Computed values

According to rev-vdW-DF2, a two-dimensional structure of BiGeSbTe4 (R3m, no. 160) (layer count 1) has an average nearest-neighbor distance of 3.000 Å, a thickness excluding van der Waals radii of 11.24 Å and an a of 4.271 Å.
According to PET-MAD-S 1.6 (machine-learned potential), Cd on the Cu site (CdCu) (next to 8 Al and 3 Co) in Al6CoCu2Ni (P3m1, no. 156) (1 of 6 replaced) has an energy of substitution of 1.66 eV.
At the GGA-PBE level, calcium digermanide(11-20) (P-3m1, no. 164) (10.1 Å slab) shows a calculated electronic band gap of 0.00 eV.
At the GGA-PBEsol level, Fe2Mn(10-10) (P-3m1, no. 164) (13.6 Å slab) shows a density of states N(E) averaged over approximately E_F ± 0.2 eV of 1.208 states/eV per atom, a spin polarisation near the Fermi level of 38.20 % and a largest local magnetic moment (spin contribution) of 3.030 μ_B.
At the mBJ level, Si substituting for Al in In2GaAlN4 (P3m1) (1 in 4) shows a calculated largest eigenvalue gap in the neighborhood of the Fermi level of 1.132 eV and a calculated energy separation between the highest filled and lowest empty states of 0.000 eV.
At the GGA-PBEsol level, MoSi6W2 (C2/m, no. 12) (remark: doubtful) shows a density of states N(E) averaged over approximately E_F ± 0.2 eV of 0.088 states/eV per atom.
At the r²SCAN level, lutetium tantalate (I41/amd, no. 141) shows an orientationally averaged effective hole mass (harmonic average) of 1.589 m₀.
According to LDA, a neutral missing Li atom (VLi) in Li2NbO6Sb (R-3, no. 148) (pure-element reservoirs, 40-atom supercell) (remark: doubtful: it includes the strain energy of another functional's geometry) has a formation enthalpy of 5.41 eV.
According to r²SCAN, a sheet of AlNbN2Br2 (Pm) (2 layers) (remark: doubtful) has an IP of 5.60 eV.
According to HSE06@PBE, lithium bismuthate (R-3c, no. 167) has a calculated electronic band gap of 1.49 eV. Measurements on LiBiO3 (Pccn) find an optical gap of 1.8 eV (diffuse reflectance).
According to PBEsol+D3, CuPt-ordered As2GaIn (R3m, no. 160) (-1% biaxial epitaxial strain on (0001), i.e. {111} referred to the cubic parent cell) has a calculated energy separation between the highest filled and lowest empty states of 0.000 eV.
According to PBE+D3(BJ), a sheet of Bi2InSbTe6 (Pm) (1 layer) (remark: doubtful) has an electron affinity (EA) of 4.89 eV.
At the GGA-PBEsol level, Ta substituting for Hf (site 1 of 2) in Hf4WC5 (R-3m) (1 in 12) shows an a of 3.208 Å, a lattice parameter c of 39.31 Å, a mean distance between the dopant and its 6 nearest neighbours of 2.246 Å and a ΔV_atom/V_atom of -0.595 %.
At the PBE+D3(BJ) level, a neutral F interstitial in SiSe2 (Ibam) (36-atom cell) (remark: doubtful: the moment doesn't fit the electron count, so bands are partly filled on this k-mesh) shows a cell spin magnetic moment of 0.867 μ_B and a largest local magnetic moment (spin contribution) of 0.113 μ_B.
At the vdW-DF2 level, Lu on the Ba site (LuBa) in tetragonal barium peroxide (I4/mmm, no. 139) (1 of 8 replaced) (remark: doubtful: it includes the strain energy of another functional's geometry) shows an energy of substitution of -1.19 eV.
At the r²SCAN+D3(BJ)-ATM level, the (001) surface of orthorhombic LaScO3 (Pnma) (11.3 Å film) shows an IP of 5.80 eV.
According to GGA-PBEsol, Co3Ge2HfSiTi2 (Pm, no. 6) has a density of states N(E) averaged over approximately E_F ± 0.4 eV of 0.722 states/eV per atom and an excess enthalpy over a mechanical mixture of P3 Ti3Co3Ge2Si and P3 Hf3Co3Ge2Si of 1.118 meV per atom.
At the SevenNet-0 (machine-learned potential) level, Hf6SnSiO16 (C2/m) shows a K_0 of 205 GPa.
At the HSE06@PBE level, a (100) film of HfO2 (about 10 Å thick, with Se for the outermost O) shows an IP of 6.14 eV.
At the LDA level, Pb4SSe3 (Pm-3m, no. 221) (remark: doubtful: the cell and its end members may not have kept one structure) shows an excess enthalpy over a mechanical mixture of Fm-3m PbS and Fm-3m PbSe of 8.785 meV per atom.
At the GGA-PBEsol level, P on the Se site (PSe) (next to 3 Sn) in HfSe8Sn3 (R-3m, no. 166) (1 of 16 replaced) shows an a of 7.608 Å, a lattice parameter c of 18.50 Å, a mean distance between the dopant and its 3 nearest neighbours of 2.583 Å and a ΔV_atom/V_atom of -1.191 %.
According to GGA-PBE, Cu2LiP2(100) (I4/mmm, no. 139) (5.8 Å slab) has a density of states N(E) averaged over approximately E_F ± 0.2 eV of 0.178 states/eV per atom.
According to rev-vdW-DF2, a two-dimensional structure of PbO-type iron(II) telluride (4 monolayers) has an average nearest-neighbor distance of 2.561 Å, a thickness excluding van der Waals radii of 23.28 Å and an average interlayer spacing of 6.534 Å.
At the PET-OMat-S (machine-learned potential) level, TaNbP2 (Cm) shows a formation enthalpy of -0.96 eV/atom.
According to MACE-MPA-0 (machine-learned potential), NiPtSi (P-62m, no. 189) has a K_0 of 199 GPa.
At the GGA-PBE level, AlIn3N10Sc6 (Amm2, no. 38) shows an electron effective mass m* of 0.30 m₀.
At the GGA-PBEsol level, the (110) surface of CoPt2Ni (Pmmm) (8.6 Å film) shows an average nearest-neighbor distance of 2.557 Å, a slab thickness between the outermost nuclei of 6.441 Å and a shortest interatomic distance of 2.508 Å.
According to r²SCAN+rVV10, In on the Mo site (InMo) in a sheet of MoTe4W (1 of 6 replaced) (remark: doubtful) has a work function φ of 4.81 eV.
According to PET-OMat-S (machine-learned potential), a neutral P-on-Sb antisite defect (PSb) in GaInPSb (R3m, no. 160) (pure-element reservoirs, 28-atom supercell) has a formation enthalpy of -0.63 eV.
According to GW (G₀W₀@PBE), AlGaO3 (R32, no. 155) has a calculated electronic band gap of 5.90 eV. As measured, AlGaO3 (alloy, R-3c) has a band gap of 6.45 eV (film, XPS energy-loss onset).
At the r²SCAN level, GeNiPtSi(100) (P21, no. 4) (9.7 Å slab) shows a density of states N(E) averaged over approximately E_F ± 0.2 eV of 0.447 states/eV per atom.
According to PBE+U, chromium tantalate (I41md, no. 109) has a largest local magnetic moment (spin contribution) of 2.937 μ_B.